First-principles data

crystal, symmetry, case, method, remark, result, experimental value
Au2NiZn3, P4/mmm, -, PBEsol, doubtful, orientationally averaged unscreened plasma frequency 7.539 eV; intraband plasma frequency ωp (E ∥ ab) 7.868 eV, -
Sn2Si3Ge3, Pm, -, r2SCAN+rVV10, -, calculated minimum direct energy gap 0.211 eV, -
Se2TeZn3, Pmm2, -, LDA, -, enthalpy of formation -0.58 eV atom⁻¹, -
Nb3Se4Te4W, P3m1, -, SCAN+rVV10, -, "near-Fermi-level density of states (DOS, window half-width ≈ 0.4 eV) 0.641 states/eV per atom", -
cubic perovskite BaNbO3, -, -, SCAN, -, "near-Fermi-level density of states (DOS, window half-width ≈ 0.2 eV) 0.254 states/eV per atom", -
Hf2InN, R-3m, -, r2SCAN, -, "near-Fermi-level density of states (DOS, window half-width ≈ 0.2 eV) 0.367 states/eV per atom; average electron speed at the Fermi level 4.814 10⁵ m/s; orientationally averaged unscreened plasma frequency 4.290 eV; intraband plasma frequency ωp (E ∥ ab) 4.385 eV; unscreened plasma frequency along c 4.093 eV; product of resistivity and electron mean free path, averaged over directions 16.62 10⁻¹⁶ Ω m²", -
SrGaInS4, P4/nbm, -, SevenNet-0 (machine-learned potential), -, enthalpy of formation -1.06 eV atom⁻¹, -
Pb2SSe3Sn2, Pmm2, -1.5% strain applied along the [010] axis, r2SCAN+SOC, -, energy relative to the unstrained structure 2.497 meV per atom; applied uniaxial stress (σ > 0 for tension) -1.984 GPa, -
SnGeSi4, P3m1, at 1 GPa, HSE06, -, calculated E_gap 0.66 eV, -
D03-ordered AlFe3, -, -1% biaxial strain parallel to (001), SCAN, -, "near-Fermi-level density of states (DOS, window half-width ≈ 0.2 eV) 0.831 states/eV per atom; average electron speed at the Fermi level 3.225 10⁵ m/s; spin polarisation of the electronic states near the Fermi level -58.10 %; maximum atom-resolved spin moment 2.576 Bohr magnetons; energy relative to the unstrained structure -4.041 meV per atom; average in-plane normal stress (+ tensile, − compressive) 3.107 GPa", "unstrained AlFe3 (DO3, Fm-3m): ordered moment = 2.18 μB (for Fe, 300 K, Fe_II site, spin moment, corrected to perfect atomic order)"
F6PbTi, Fm-3m, -, HISS, -, calculated minimum direct energy gap 5.988 eV, -
wurtzite ZnSe, P63mc, -0.5% uniaxial strain along [11-20], r2SCAN, -, unit cell dimension a 4.000 angstrom; lattice parameter c 6.577 angstrom; density 5.278 g/cm³; average nearest-neighbor distance 2.450 angstrom; minimum first-shell distance around Zn 2.450 angstrom; maximum distance from Zn to its first-shell neighbors 2.457 angstrom, "unstrained ZnSe (hexagonal, P63mc): a = 3.996, c = 6.53 Å; unstrained ZnSe (wurtzite, P63mc): density = 5.266 g/cm³"
AuLa2Si3, P-6m2, -, PBEsol, -, "elastic modulus C33 127.4 GPa; elastic modulus C44 62.41 GPa; orientationally averaged unscreened plasma frequency 3.790 eV; intraband plasma frequency ωp (E ∥ ab) 4.436 eV; unscreened plasma frequency along c 1.933 eV; product of resistivity and electron mean free path, averaged over directions 17.38 10⁻¹⁶ Ω m²", -
Hf2S3Se3Ti, P3m1, -, r2SCAN+D3(BJ), -, average electron effective mass 0.99 mₑ, -
MoP, P-6m2, +2.25% shear strain between [11-20] and [1-100], AM05, -, calculated E_gap 0.00 eV, "unstrained MoP (P-6m2): band gap = 0 eV (a metal, no gap)"
Cd3GaLa4, R-3m, -, r2SCAN, -, "near-Fermi-level density of states (DOS, window half-width ≈ 0.2 eV) 1.226 states/eV per atom", -
double perovskite AlO6Sr2Ta, -, under 2 GPa pressure, HSE06, -, V/N 11.7 Å³ per atom, -
Hf2NZn, R-3m, "under biaxial strain of +2.4% in the (0001) plane, other dimensions fixed", MS-B86bl, -, "near-Fermi-level density of states (DOS, window half-width ≈ 0.2 eV) 0.374 states/eV per atom; energy relative to the unstrained structure 18.36 meV per atom; average in-plane normal stress (+ tensile, − compressive) 7.792 GPa", -
gahnite (Al2O4Zn), -, -, PBEsol, without LO-TO splitting, ω_max(Γ) 755 cm-1, "highest zone-centre phonon = 758 cm⁻¹ (single crystal, Raman)"
AlAs4In4P, R3m, -1% strain applied along the [11-20] axis, PET-OMat-S (machine-learned potential), -, energy relative to the unstrained structure 0.659 meV per atom; applied uniaxial stress (σ > 0 for tension) -0.766 GPa, -
BIn3P4, P-4m2, -, DD-RSH-CAM, -, calculated E_gap 0.87 eV, -
GaIr3Y2, R-3m, -, SevenNet-l3i5 (machine-learned potential), -, V/N 18.2 Å³ per atom, -
Cu2SeSnTe3Zn, Cm, +2% biaxial strain parallel to (001), r2SCAN-L, -, "near-Fermi-level density of states (DOS, window half-width ≈ 0.2 eV) 0.071 states/eV per atom", -
B4InN5, Imm2, under 1.5 GPa pressure, PBEsol, -, lowest ω_opt(Γ) (< 0 if imaginary) 158.7 cm-1; isotropic average of the lattice thermal conductivity tensor at 300 K 77.28 W m-1 K-1; mean κ_lat of the monoisotopic crystal at T = 300 K 82.87 W m-1 K-1, -
LiCdSBr, P3m1, -, LDA, -, shear modulus (VRH average) 11.15 GPa; modulus of elasticity (Hill average) 30.65 GPa; elastic modulus C11 65.85 GPa; elastic modulus C12 40.71 GPa; elastic modulus C13 29.96 GPa, -
BiK2O6Ta, Fm-3m, -, rev-vdW-DF2, doubtful, harmonic average of the effective mass of holes over crystal directions 1.442 mₑ, -
SSeSi, Ima2, -, DD-r2SCANH, -, calculated E_gap 4.47 eV, -
Hf2TiCoV4Ge4, Amm2, -, PET-OMat-S (machine-learned potential), -, Debye temperature ΘD from the average sound velocity 304.7 K, -
IrLaZn, P-6m2, +2.4% axial strain along [1-100] at fixed cross-section, rev-vdW-DF2, -, lowest ω_opt(Γ) (< 0 if imaginary) 62.47 cm-1, -
ordered Ga0.5Al0.5N, P4/nmm, +1.6% biaxial strain parallel to (001), revTPSS, -, calculated E_gap 1.86 eV, -
HgMg2P2, P3m1, -, HSE06, -, calculated E_gap 0.83 eV, -
SSn6Te5, P-3m1, -3% biaxial strain parallel to (10-10), PBEsol, "doubtful: differences from other cells or methods may come from unequal k-meshes, smearings or other settings; without LO-TO splitting", ω_max(Γ) 191 cm-1, -